DFT results

GGA-PBEsol predicts that CdPbSi2O7 (#5) has a V/N of 13 Å3/atom. PW91 predicts that titanium indium oxide (TiIn3O6) (#146) (remark: doubtful: it includes the strain energy of another functional's geometry) has a heat of formation of -1.9 eV/atom. GGA-PBEsol predicts that zirconium tantalum molybdenum silicide (Zr2TaMoSi4) (#25) (at the lattice parameters of Ti2TaMoSi4) has a calculated bandgap of 0.0 eV. PET-OMat-S (machine-learned potential) gives the La-Fe-Ni-Ga compound La2FeNiGa4 (#38) a bulk elastic modulus of 74 GPa. GGA-PBEsol predicts that LuScSi2O7 (#5) (under biaxial strain of -3% in the (001) plane) (remark: doubtful) has a hole conductivity effective mass (directional harmonic mean) of 3.008 m₀. r²SCAN gives Zr10AlPb6Sn (P-31m) (+1.5% uniaxial strain along [11-20]) a V/N of 23 Å3/atom. GGA-PBE predicts that strontium zirconium lead oxide (Sr2ZrPbO6) (#225) has a calculated bandgap of 2.7 eV. PET-MAD-S 1.6 (machine-learned potential) predicts that sodium silicide (NaSi) (#221) has a V/N of 20 Å3/atom. In the lab, NaSi (C2/c) shows a volume of 24.23 Å³/atom (293 K, diffraction). SevenNet-l3i5 (machine-learned potential) predicts that barium yttrium niobium oxide (Ba2YNbO6) (#123) (remark: without LO-TO splitting) has a top zone-centre optical mode of 753 1/cm. In experiments on Ba2YNbO6 (Fm-3m), the highest zone-centre phonon is 806 cm⁻¹ (powder, Raman). GGA-PBE gives vanadium aluminum boride (VAlB4) (#47) (at the lattice parameters of TaAlB4) a calculated bandgap of 0.0 eV. BLYP gives Ti2PtNiSi2 (Pmn21) a density of states within about 0.4 eV of the Fermi energy of 0.562 states/eV per atom. optB88-vdW gives GeSi4C5 (P3m1) (on the lattice of SnSi4C5) a calculated E_g (direct) of 3.405 eV. PET-OMat-S (machine-learned potential) gives magnesium cadmium cobalt oxide (MgCdCo2O4) (#160) a stiffness matrix element C44 of 28.28 GPa, a VRH Poisson's ratio of 0.368, a polycrystalline longitudinal sound velocity of 5.567 km s⁻¹, a shear sound speed (polycrystalline) of 2.542 km s⁻¹ and a Θ_D (elastic) of 359.4 K. r²SCAN gives quartz (SiO2) (#154) a V/N of 13 Å3/atom. Measurements on SiO2 (P3221) find a volume of 12.58 Å³/atom (diffraction). GGA-PBE predicts that Ti2N2O (#36) (ε_[100] = -1.5%, uniaxial) has a maximum distance from N to its first-shell neighbors of 1.928 Å and a ⟨ε_⊥⟩ of 0.642 %. GGA-PBEsol predicts that the Ir-Co compound IrCo (#166) (under biaxial strain of -0.5% in the (0001) plane) has a unit cell dimension a of 2.622 Å, a lattice parameter c of 12.45 Å, a ρ of 16.89 g cm⁻³, an average nearest-neighbor distance of 2.568 Å, a smallest first-neighbour distance of iridium of 2.568 Å and a maximum distance from Ir to its first-shell neighbors of 2.622 Å. GGA-PBE gives strontium chromium carbide (Sr2Cr5C4) (#12) a calculated k-mesh bandgap (can be wider than the actual bandgap, values under 0.1 eV given as 0) of 0.00 eV. PET-MAD-S 1.6 (machine-learned potential) gives Hg4S3Se (#156) a bulk elastic modulus of 52 GPa. GGA-PBE gives TiRuO3 (R3c) (remark: doubtful: it includes the strain energy of another functional's geometry) a heat of formation of -1.9 eV/atom. LAK gives molybdenum rhenium tin sulfide (MoReSn2S8) (#25) (remark: doubtful: it includes the strain energy of another functional's geometry) a heat of formation of -0.3 eV/atom. GGA-PBEsol predicts that CSiO4 (#150) has a calculated E_g (direct) of 5.857 eV. GGA-PBE predicts that the Ru-Ni compound Ru3Ni (#187) (under biaxial strain of +1% in the (0001) plane) has a lowest q = 0 optical phonon frequency ν_opt (minus sign if imaginary) of 124.8 1/cm. DFT-LDA predicts that CsCl-type CoAl (remark: without LO-TO splitting) has a top zone-centre optical mode of 349 1/cm. GGA-PBEsol gives tin lead germanide (SnPbGe2) (#115) (under biaxial strain of -1% in the (110) plane) a V/N of 30 Å3/atom.